CoPtCu₅ (space group R3m), biaxial ε∥ = +1.2%, (0001) plane by r2SCAN -> cell length a 2.622 Å, unit cell dimension c 43.63 Å, ρ 10.96 g/cm^3, average nearest-neighbor distance 2.534 Å, shortest Co–neighbor distance in the first coordination shell 2.539 Å, longest Co bond length in the first coordination shell 2.622 Å
NaAg₂AlBr₆ (space group Fm-3m) by HSE06 (remark: doubtful) -> direction-averaged hole mass mh (harmonic mean) 1.190 mₑ
Cs₂CuCl₃Br (space group I4mm) by PBEsol -> mean density of states in a window of roughly ±0.2 eV centred on EF 0.479 states/eV per atom
ZnP2 (space group Pna21), at 20 GPa by PBEsol -> calculated minimum direct energy gap 1.600 eV; vs experiment: ZnP2 (P43212) at ambient pressure: smallest direct gap = 2.46 eV (at an unstated temperature)
HfSn₄S₄Se₆ (space group P3m1), biaxial ε∥ = +2%, (0001) plane by r2SCAN+D3(BJ) -> cell length a 3.822 Å, unit cell dimension c 30.07 Å, ρ 5.479 g/cm^3, average nearest-neighbor distance 2.659 Å, shortest Se–neighbor distance in the first coordination shell 2.693 Å, longest Se bond length in the first coordination shell 2.711 Å
RbBaCl3 (space group R-3) by PBEsol -> calculated minimum direct energy gap 5.242 eV
AlGaSe₂ (space group Cm) by rVV10 (remark: without LO-TO splitting) -> highest Γ-point phonon frequency 375 cm-1
Y₃Si₇ (space group Cmmm), with the lattice vectors of Y₃Ge₇ by r2SCAN -> mean density of states in a window of roughly ±0.2 eV centred on EF 0.400 states/eV per atom
Mg2GeTe4 (space group I-42m) by revTPSS -> mean atomic volume 34.7 Å^3/atom
NbW3Ni4Ge4 (space group Pm), +1.5% biaxial strain in the (001) plane by SevenNet-l3i5 (machine-learned potential) -> mean atomic volume 14.1 Å^3/atom
FeB₂ (space group Pmmn) by PET-OMat-S (machine-learned potential) -> mean atomic volume 7.6 Å^3/atom; vs experiment: FeB2 (P6/mmm): volume = 8.12 Å³/atom (diffraction)
Fe₄PdMn₄ (space group I4/mmm) by mBEEF -> net magnetic moment μ 3.06 μ_B/atom
CrGa (space group Pm-3m), [111] axis strained uniaxially by +1.6% by MACE-MPA-0 (machine-learned potential) -> E(ε) − E(0) 1.983 meV per atom, σ_uniaxial (tensile > 0) 2.655 GPa
Ba₄Co₄SiGe₃ (space group I4mm), biaxial ε∥ = -1%, (001) plane by r2SCAN -> mean density of states in a window of roughly ±0.4 eV centred on EF 0.672 states/eV per atom, E(ε) − E(0) 1.611 meV per atom, mean biaxial stress (tension positive) -0.954 GPa
Nb2Ti3V4 (space group P-3m1) by SevenNet-l3i5 (machine-learned potential) (remark: doubtful: it relaxed to a cell whose proportions differ from the given one's by over 8%) -> lowest ω_opt(Γ) (< 0 if imaginary) 85.37 cm-1
MgCd2ZnS4 (space group P-42m) by PET-MAD-S 1.6 (machine-learned potential) -> formation energy per atom -1.08 eV atom⁻¹
BiTe (space group Fm-3m), +0.75% biaxial strain in the (001) plane by r2SCAN -> mean atomic volume 34.3 Å^3/atom; vs experiment: unstrained BiTe (Fm-3m): volume = 33.85 Å³/atom (diffraction)
K2TeAt6 (space group I4/m) by PET-MAD-S 1.6 (machine-learned potential) -> formation energy per atom -0.93 eV atom⁻¹
BaSrTi2Sn4O12 (space group I4mm), +1% biaxial strain in the (001) plane by PBEsol (remark: doubtful) -> electron effective mass m* 0.74 mₑ
SbNiCl₆ (space group R-3), pressurized to 3 GPa by r2SCAN -> cell length a 5.983 Å, unit cell dimension c 16.68 Å, ρ 3.787 g/cm^3, average nearest-neighbor distance 2.378 Å, average of the 2 shortest interatomic distances from the Cl site 2.435 Å
CrW₃C₂N₂ (space group P3m1) by TASK -> mean density of states in a window of roughly ±0.2 eV centred on EF 0.319 states/eV per atom
Cd₃ZnS₃Se (space group P4/mmm) by PET-MAD-S 1.6 (machine-learned potential) -> lowest ω_opt(Γ) (< 0 if imaginary) -120.5 cm-1
Si (space group C2/m), +2.4% biaxial strain in the (010) plane by LDA -> direction-averaged hole mass mh (harmonic mean) 0.248 mₑ, E(ε) − E(0) 14.16 meV per atom, mean biaxial stress (tension positive) 4.526 GPa; vs experiment: unstrained Si (Fd-3m): hole mass = 0.5 m_e (single effective mass)
Cd₂Hg₂SeTe₃ (space group Ima2) by Stillinger-Weber (force field) -> B0 45 GPa